compound, symmetry, system, method, remark, result, experiment
tetragonal Hf₄RhIn, "P4/mmm, No. 123", -, vdW-DF2, -, calculated electronic band gap 0.0 eV, -
ScPd2Cu, I4/mmm, -, PET-OMat-S (machine-learned potential), without LO-TO splitting, highest optical phonon frequency at Γ 224 1/cm, -
orthorhombic TaZr₃C₂N₂, "Cmmm, No. 65", -, r2SCAN+SOC, -, density of electronic states g(E) within roughly 0.2 eV on either side of the Fermi level 0.282 states/eV per atom, -
Ba2Mn2Ni2Sb3As, C2, -, vdW-DF-cx, -, net spin moment 0.6 μ_B/atom, -
Ba2CaSb2, P-3m1, -, PBEsol on HSE06 bands with spin–orbit coupling, -, directionally averaged electron mobility at 300 K 99.35 cm² V⁻¹ s⁻¹; in-plane (basal) electron mobility at 300 K 104.7 cm² V⁻¹ s⁻¹; electron mobility parallel to c at 300 K 88.63 cm² V⁻¹ s⁻¹; Tr(μh)/3 at T = 300 K 72.82 cm² V⁻¹ s⁻¹; basal-plane hole mobility at 300 K 32.06 cm² V⁻¹ s⁻¹; hole mobility along the c axis at 300 K 154.3 cm² V⁻¹ s⁻¹, -
V3IrPt2, C2/m, -, r2SCAN, -, lowest optical-branch frequency at the BZ center (negative for an imaginary mode) 86.00 1/cm, -
hexagonal YNbN₂, "P6₃/mmc, No. 194", -, r2SCAN, -, a 3.188 Å; c-axis lattice parameter 11.06 Å; density 7.156 g cm⁻³; average nearest-neighbor distance 2.280 Å, -
orthorhombic Y₄OS₃, "Cmmm, No. 65", -, HISS, -, volume 19 Å3/atom, -
RbBaF3, R3c, -, PBEsol, doubtful, hole effective mass (harmonic mean over directions) 2.658 m₀, -
rhombohedral Rb₃LaCl₆, "R3̄, No. 148", -, HSE06, -, calculated electronic band gap 6.5 eV, -
AlN, Fm-3m, +1% biaxial strain in the (001) plane, r2SCAN, -, density 4.096 g cm⁻³; average nearest-neighbor distance 2.002 Å; minimum distance from N to its nearest neighbors 2.002 Å; longest N–neighbour distance in the first coordination sphere 2.037 Å; (001) out-of-plane strain -0.733 %, "unstrained AlN (wurtzite, P63mc): density = 3.26 g/cm³ (300 K)"
LaMnPb, P4/nmm, -, PBEsol, not the ground state, bulk modulus 61 GPa, -
orthorhombic Ti₂Ge, "Fmmm, No. 69", -, mBEEF, -, density of electronic states g(E) within roughly 0.4 eV on either side of the Fermi level 0.888 states/eV per atom, -
trigonal nickel(II) perrhenate, "P3̄m1, No. 164", +1% biaxial strain in the (0001) plane, evGW@r2SCAN, -, calculated electronic band gap 6.1 eV, -
orthorhombic ordered PbGe₀.₂₅Sn₀.₇₅, "Cmm2, No. 35", +3.6% uniaxial strain along [001], PET-MAD-S 1.6 (machine-learned potential), -, "total energy per atom referenced to zero strain 4.342 meV atom⁻¹; uniaxial stress (+ tensile, − compressive) 1.076 GPa", -
BaMg2O3, Immm, at 8 GPa, G0W0+BSE, -, EB of the lowest-lying direct exciton 0.613 eV; index of refraction at 589 nm (excitons included) 1.976, -
chalcopyrite zinc germanium diarsenide, -, +3.6% biaxial strain in the (001) plane, PBEsol, -, total energy per atom referenced to zero strain 17.36 meV atom⁻¹; direction-averaged in-plane stress σip (positive for tension) 3.299 GPa, -
triclinic SnGe₃RuP₄, "P1, No. 1", -, PBEsol, -, bulk modulus 106 GPa, -
rhombohedral CaGeF₆, "R3̄, No. 148", -, PBEsol, -, enthalpy of formation -3.1 eV/atom, -
cubic platinum diantimonide, "Fm3̄m, No. 225", -, optB86b-vdW, -, lowest optical-branch frequency at the BZ center (negative for an imaginary mode) 109.2 1/cm, -
rhombohedral Pb₄CdSTe₄, "R3m, No. 160", +3.6% shear strain between [11-20] and [1-100], r2SCAN, -, calculated electronic band gap 0.8 eV, -
Mg4SSe3, Pm-3m, at 9 GPa, PBEsol, -, volume 18 Å3/atom, -
tetragonal Hf₂GaBi₃, "P4̄m2, No. 115", -, PET-MAD-S 1.6 (machine-learned potential), -, volume 24 Å3/atom, -
inverse Heusler Fe₂NiGa, -, on the lattice of Fe2NiSi, PBEsol+DMFT, -, maximum dynamically screened moment of a d shell in the paramagnetic state 2.336 μB; largest unscreened (instantaneous) d-shell local moment 2.615 μB, -
trigonal KIrS₂, "P3̄m1, No. 164", -, PET-MAD-S 1.6 (machine-learned potential), -, elastic constant C44 27.43 GPa; ν (Hill average) 0.286; polycrystalline longitudinal sound velocity 4.359 km/s; shear sound speed (polycrystalline) 2.388 km/s; θD^el 290.6 K, -
monoclinic CuInW₂O₈, "C2/c, No. 15", -, HSE06, -, enthalpy of formation -1.8 eV/atom, -
CoNiB2, Pmn21, -, optB86b-vdW, -, enthalpy of formation -0.3 eV/atom, -
In2Al3PAs4, I-4m2, -, rVV10, -, hole effective mass (harmonic mean over directions) 0.155 m₀, -
orthorhombic Cu₂CdSiS₄, "Pmn2₁, No. 31", +0.75% uniaxial strain along [010], r2SCAN, -, volume 19 Å3/atom, unstrained Cu2CdSiS4 (Pmn21): volume = 19.24 Å³/atom (diffraction)
α-Sr₂CrO₄, -, -, LDA+U, -, net spin moment 0.3 μ_B/atom, -
tetragonal Cu₂ScAlS₄, "I4̄2m, No. 121", -, PET-OMat-S (machine-learned potential), -, isotropic shear modulus μ (Hill approximation) 21.57 GPa; Young's modulus (Voigt–Reuss–Hill average) 59.16 GPa; elastic constant C11 100.1 GPa; elastic constant C12 76.98 GPa; elastic constant C13 63.35 GPa; elastic constant C33 87.28 GPa, -
tetragonal GaAl₆BN₈, "P4̄m2, No. 115", -, PET-OMat-S (machine-learned potential), -, volume 10 Å3/atom, -